Calculated properties

We ran r2SCAN+rVV10 on CaAl2Si2-type Mg$_{2}$BaAs$_{2}$ and found that its hydrogenic donor binding energy is 41.8 meV, its orbit radius of a donor electron in the hydrogenic model is 11.7 angstrom and its static dielectric constant for point-charge screening is 14.1. We ran the study of a defect in HSE06 (with r2SCAN's lattice and size correction) on interstitial H in antifluorite Li2Se (Fm-3m) and found that its donor level below the CBM (HSE06) is 1.73 eV, its HSE06 defect acceptor level above the VBM is 2.09 eV, its deepest defect transition level measured from the nearer of the VBM and CBM (HSE06) is 1.73 eV and its HSE06 defect formation energy of interstitial hydrogen in the +1 charge state (Fermi level at the VBM, H$_{2}$ gas reservoir) is 0.42 eV. We ran r2SCAN on the (310) face of SnTi$_{3}$O (Pm-3m) and found that its workfunction is 3.58 eV. When Sr2Pd2Bi3 (C2/m) is calculated with r2SCAN+rVV10, the density ρ is 8.42 g/cm^3, the formation energy with respect to competing phases is 94 meV per atom, the cohesive energy per atom is 3.55 eV atom⁻¹ and the total density of states (TDOS) at E$_{F}$ is 0.35 per eV per atom. We ran HSEsol on Mg16Hf7TcO32 (C2/m) and found that its cell volume per atom is 12.4 Å³/atom. We ran r2SCAN on the (110) face of AlMg$_{2}$Tm$_{3}$ (P4/mmm) and found that its specific surface energy is 1.14 J m⁻². We ran r2SCAN on the (20-23) face of BeHfB (P6$_{3}$/mmc) and found that its specific surface energy is 2.86 J m⁻². We ran r2SCAN+U+rVV10 on orthorhombic CrVO4 (Cmcm) and found that its max. atomic moment is 2.37 μB, its magnetisation μ$_{0M}$ is 0.00 T and its energy by which FM order is favored over the best competing order is -10 meV per magnetic atom. When it is measured, the ordered moment is 2.1 μB (powder, for Cr, 4.2 K, low-resolution neutron diffraction). When the (001) face of In$_{2}$CdGeN$_{4}$ (I-42m) is calculated with r2SCAN+rVV10 (remark: may be polar), the specific surface energy is 2.01 J m⁻². When the (21-30) face of B8 aluminum arsenide is calculated with r2SCAN+rVV10, the specific surface energy is 0.80 J m⁻². When Y$_{4}$Se$_{3}$ (Cmmm) is calculated with r2SCAN, the surface energy for the energetically favored orientation and termination is 0.39 J m⁻² and the work function Φ for the most stable facet and termination is 2.99 eV. We ran r2SCAN on the (010) face of monoclinic gallium(III) sulfide (Cc) (remark: on (010), C next to Ga, H to S) and found that its kinetic barrier to dissociation of surface-bound CH$_{4}$ with the r2SCAN meta-GGA is 0.95 eV, its ΔE‡_diss from CH$_{4}$(g) (r²SCAN) is 0.83 eV, its dissociative chemisorption energy of CH$_{4}$ with fragments on neighbouring sites at the r²SCAN level is -0.11 eV and its DFT-r2SCAN transition-state energy for bond cleavage in CH$_{4}$ is 0.83 eV.